Computed values

monoclinic C6MoNb2Ta9 (Cm) (dopants close together) was studied in hybrid DFT (HSE06) (remark: doubtful: it includes the strain energy of another functional's geometry), where its interaction energy of the pair (negative for attraction) equals 0.092 eV.

Within r2SCAN+rVV10, an isolated sheet of monoclinic Bi2SSb4Te8 (Cm) (1L) is found to have a formation energy of -0.13 eV/atom.

a cubic Co3Ni(111) slab (Pm-3m) (film thickness 8.0 Å) was studied in DFT (r2SCAN), where its net magnetic moment equals 1.57 μB/atom.

Bi on the Te site (site 2 of 2) in hexagonal Mo2Se2Te4W (P-6m2) (1 out of 16) was studied in PET-OMat-S (machine-learned potential) (remark: doubtful: it includes the strain energy of another functional's geometry), where its substitution energy equals 1.10 eV.

Within DFT (PBEsol), orthorhombic Br2CdCl2Na2 (Cmmm) is found to have a static dielectric constant of 6.2.

Within DFT (PBEsol), the (0001) face of low quartz (O2Si) (film thickness 5.5 Å) is found to have an electron affinity of 4.77 eV. As measured, O2Si (amorphous) has an electron affinity of 0.9 eV (298 K).

a tetragonal AgBO4Zn2(100) slab (I-42m) (film thickness 7.1 Å) was studied in DFT (LDA), where its ionization energy equals 6.78 eV.

Within TM, an isolated sheet of ClHf6Se19Ti2Zr2 is found to have a work function of 5.01 eV.

Within WC, Ca on the Co site in delafossite CoO2Pd (R-3m) (1 out of 7) (remark: doubtful) is found to have a density of states within about 0.4 eV of the Fermi level of 0.523 states/eV per atom.

A (100)-oriented film of H4NiRb2 (film thickness ~9 Å, plane indexed on the ordered lattice) was studied in DFT (PBEsol), where its electron affinity equals 2.05 eV.

hexagonal BMg2N3Zn (P63/mmc) was studied in DFT (r2SCAN), where its computed widest gap near the Fermi level equals 1.252 eV and its computed gap between filled and empty levels equals 1.252 eV.

Within TM, a neutral In-on-Al antisite (site 1 of 2) in orthorhombic Al3GaIn4Sb8 (Fmm2) (32-atom simulation cell) is found to have a computed widest gap near the Fermi level of 0.512 eV and a computed gap between filled and empty levels of 0.512 eV.

monoclinic AcLaSeTe3Tl2 (Pm) was studied in DFT (r2SCAN), where its transverse speed of sound in a polycrystal equals 1.557 km/s and its elastic Debye temperature equals 152.9 K.

Within hybrid DFT (HSE06), Br on the P site in chalcopyrite P2SnZn (I-42d) (12.5% Br doping) is found to have a lattice constant a of 5.729 Å, a lattice constant c of 11.65 Å, a mean distance from the doped site to its 4 nearest neighbours of 2.841 Å and a change in volume per atom of 4.691 %.

In2BiO5 (C2/c) was studied in DFT (PBEsol) (remark: doubtful: the cell's symmetry or starting geometry may have kept it from a lower structure), where its density of states within about 0.4 eV of the Fermi level equals 0.263 states/eV per atom.

a monoclinic Ta5Ti(100) slab (P21/m) (film thickness 10.7 Å) was studied in r2SCAN+D3(BJ), where its surface energy equals 3.33 J/m2.

Within DFT (PBEsol), a monoclinic ordered Mg0.5Cd0.5Te(010) slab (Cm) (film thickness 9.2 Å) is found to have an ionization energy of 5.61 eV.

The (10-10) surface of CoIn (P6/mmm) (10.4 Å film) was studied in r2SCAN+rVV10, where its density of states within about 0.2 eV of the Fermi level equals 0.435 states/eV per atom and its largest spin moment on one atom equals 1.864 μB.

W on the Sb site in monoclinic AsSbSe2Y4 (P2/m) (1 out of 4) was studied in DFT (PBEsol), where its density of states within about 0.4 eV of the Fermi level equals 0.460 states/eV per atom.

Within DFT (PBEsol), the (100) surface of Ti3Sn2N5 (C2/m) (10.0 Å film) is found to have a work function of 3.81 eV.

The (010) surface of YTaN2O (Pmc21) (6.1 Å film) was studied in hybrid DFT (HSE06), where its computed smallest direct gap equals 2.987 eV. Experiment gives bulk YTaN2O (alloy, Pnma) a band gap of 2.1 eV (diffuse reflectance).

Within DFT (PBEsol), a (10-10)-oriented film of NbP3Ta2 (thickness ≈ 10 Å, indexed as {11-20} in the underlying hexagonal cell, W substituted for the outermost Ta) is found to have a density of states within about 0.2 eV of the Fermi level of 0.622 states/eV per atom.

Within DFT (r2SCAN), a neutral Sb-on-Zr antisite (11-fold site) in trigonal Sb2SiZr6 (P31m) (27-atom simulation cell) is found to have a mean outward shift of the defect site's first shell of neighbours of 0.016 Å and a largest shift of a host atom of 0.316 Å.

Sr on the Nb site in A15 Nb3Sn (1 out of 24) was studied in AM05 (remark: doubtful: it includes the strain energy of another functional's geometry), where its substitution energy equals 3.01 eV.

Y on the Mg site in orthorhombic B4Mg (Pnma) (1 out of 8) was studied in hybrid DFT (HSE06) (remark: doubtful: it includes the strain energy of another functional's geometry), where its substitution energy equals -0.67 eV.

Ca on the Cd site in tetragonal CdCu2SnTe4 (I-42m) (1 out of 4) was studied in DFT (r2SCAN) (remark: doubtful), where its computed widest gap near the Fermi level equals 0.375 eV.

Within hybrid DFT (HSE06), AlHf2N MAX phase (P63/mmc) is found to have a density of states within about 0.4 eV of the Fermi level of 0.282 states/eV per atom.

a tetragonal ordered Mg0.5Cd0.5S(100) slab (P-4m2) (film thickness 6.1 Å) was studied in DFT (r2SCAN), where its surface energy equals 0.59 J/m2.

Within AM05, Sb on the W site in rhombohedral Ba3O9W2 (R-3c) (1 out of 4) (remark: doubtful: it includes the strain energy of another functional's geometry) is found to have a substitution energy of 5.47 eV.

Within DFT (r2SCAN), a neutral Sn vacancy in cubic Br6Cs2HgSn (Fm-3m) (40-atom simulation cell) is found to have a mean outward shift of the defect site's first shell of neighbours of 0.244 Å and a largest shift of a host atom of 0.244 Å.

Br on the S site (site 3 of 5) in trigonal S5Se5Sn3Zr2 (P3m1) (1 out of 15) was studied in TM (remark: doubtful: it includes the strain energy of another functional's geometry), where its substitution energy equals 0.00 eV.

A neutral Ga vacancy (next to 2 Ag, 8 Ga and 2 Sn) in tetragonal AgGa6Sn (P4/mmm) (32-atom supercell, referenced to the pure elements) was studied in DFT (r2SCAN) (remark: doubtful), where its formation energy equals -0.18 eV.